DFT results

According to TM, CsKRb2Te2 (P-3m1) has an atomic volume of 41.4 Å³ per atom.
At the optB88-vdW level, ordered CdSnS₁.₅Se₀.₅ (R3m, #160) shows an atomic volume of 24.2 Å³ per atom.
Experimentally, YTaO4 (P2/c) has a volume of 12.25 Å³/atom (diffraction). At the GGA-PBEsol level, YTaO₄ (yttrium tantalate) (I4₁/amd, #141) shows an atomic volume of 14.5 Å³ per atom.
At the OFR2 level, SrZnInGa₂ (C2, #5) shows an atomic volume of 21.6 Å³ per atom.
According to r²SCAN-L, HfSn2GeO8 (Pmmm) has an atomic volume of 11.7 Å³ per atom.
At the rVV10 level, SiGe₂P₃ (P-1, #2) shows an atomic volume of 22.1 Å³ per atom.
At the MACE-MPA-0 (machine-learned potential) level, FePtNi₂N (P4/mmm, #123) (remark: not the ground state) shows an atomic volume of 11.0 Å³ per atom.
Measurements on CdTe (F-43m) at ambient pressure find a volume of 34.01 Å³/atom (diffraction). According to HSE06 hybrid DFT, wurtzite cadmium telluride (at p = 8 GPa) has an atomic volume of 30.6 Å³ per atom.
At the HSE06 hybrid DFT level, SnPtO₄ (I4₁md, #109) shows an atomic volume of 11.4 Å³ per atom.
According to optB86b-vdW, TiPd₂Sn (P4/mmm, #123) has an atomic volume of 17.0 Å³ per atom.
At the TM level, MgGa₂GeN₄ (I-42m, #121) shows an atomic volume of 11.6 Å³ per atom.
Experimentally, Ti3Cu4 (I4/mmm) has a volume of 13.86 Å³/atom (diffraction). At the HISS level, Ti₃Cu₄ (I4/mmm, #139) shows an atomic volume of 13.8 Å³ per atom.